DFT results

SevenNet-0 (machine-learned potential) predicts that ZrMn2O6 [P-31m, No. 162] (remark: not the ground state; without LO-TO splitting) has a top optical phonon of 669 cm⁻¹.

vdW-DF3-opt1 gives Cs2KOBr [P4/mmm, No. 123] (remark: without LO-TO splitting) a top optical phonon of 251 cm⁻¹.

Stillinger-Weber (force field) predicts that ordered HgSe0.75S0.25 [Amm2, No. 38] (uniaxially strained by -4.5% along [010]) (remark: without LO-TO splitting) has a top optical phonon of 345 cm⁻¹.

SevenNet-l3i5 (machine-learned potential) predicts that CoCuSn8 [C222, No. 21] (in the CuPtSn8 lattice) (remark: without LO-TO splitting) has a top optical phonon of 146 cm⁻¹.

r2SCAN gives thallium thiogallate [I4/mcm, No. 140] (remark: without LO-TO splitting) a top optical phonon of 386 cm⁻¹.

r2SCAN gives ScZnPO [R-3m, No. 166] (remark: without LO-TO splitting) a top optical phonon of 540 cm⁻¹.

PBEsol predicts that beryllium peroxide [Pa-3, No. 205] (+1% equibiaxial strain in (001)) (remark: without LO-TO splitting) has a top optical phonon of 934 cm⁻¹.

r2SCAN gives V5Mo2 [I4/mmm] (at 10 GPa) (remark: without LO-TO splitting) a top optical phonon of 313 cm⁻¹.

PBEsol predicts that AgCuIn [I4mm] (-3% biaxial strain in the (100) plane) (remark: without LO-TO splitting) has a top optical phonon of 173 cm⁻¹.

r2SCAN predicts that Ca2LaNbO6 [R3] (at 16 GPa) (remark: without LO-TO splitting) has a top optical phonon of 781 cm⁻¹.

r2SCAN predicts that NiIn2SnBi [P3m1, No. 156] (remark: without LO-TO splitting) has a top optical phonon of 184 cm⁻¹.

r2SCAN gives SrSnN2 [I-42d, No. 122] (remark: without LO-TO splitting) a top optical phonon of 676 cm⁻¹.

PET-OMat-S (machine-learned potential) predicts that Mo6Sn2O [Fm-3m, No. 225] (remark: without LO-TO splitting) has a top optical phonon of 346 cm⁻¹.

HSE06 predicts that HfSn2O6 [P-31m, No. 162] (+2.4% strain along the [0001] axis, no transverse cell relaxation) (remark: without LO-TO splitting) has a top optical phonon of 710 cm⁻¹.

r2SCAN gives CuGeAsTe [R3m] (on the lattice of CuSiAsTe) (remark: without LO-TO splitting) a top optical phonon of 262 cm⁻¹.

r2SCAN predicts that Ga3BP3Sb [Amm2, No. 38] (remark: without LO-TO splitting) has a top optical phonon of 605 cm⁻¹.

PBEsol gives rutile ZnF2 [P42/mnm] (remark: without LO-TO splitting) a top optical phonon of 506 cm⁻¹. In the lab, it shows a highest zone-centre phonon of 522 cm⁻¹ (rutile, B2g Raman).

r2SCAN predicts that ScKTe2 [P-421m, No. 113] (remark: without LO-TO splitting) has a top optical phonon of 271 cm⁻¹.

r2SCAN predicts that Rb2ZnO2 [Ibam, No. 72] (remark: without LO-TO splitting) has a top optical phonon of 479 cm⁻¹.

rev-vdW-DF2 gives SiSTe [R-3m, No. 166] (+1.5% equibiaxial strain in (0001)) (remark: without LO-TO splitting) a top optical phonon of 406 cm⁻¹.

PBEsol gives YCN2F [Cmcm, No. 63] (remark: without LO-TO splitting) a top optical phonon of 2104 cm⁻¹.

r2SCAN predicts that MAX-phase niobium gallium carbide (-1.2% equibiaxial strain in (11-20)) (remark: without LO-TO splitting) has a top optical phonon of 652 cm⁻¹.

HSE06 predicts that yttrium monosilicide [Cmcm, No. 63] (in the LuSi lattice) (remark: without LO-TO splitting) has a top optical phonon of 389 cm⁻¹.

PET-OMAD-S (machine-learned potential) gives CsI [Fm-3m] (remark: without LO-TO splitting) a top optical phonon of 58 cm⁻¹. In the lab, CsI (Pm-3m) shows a highest zone-centre phonon of 63.71 cm⁻¹ (measured phonon dispersion).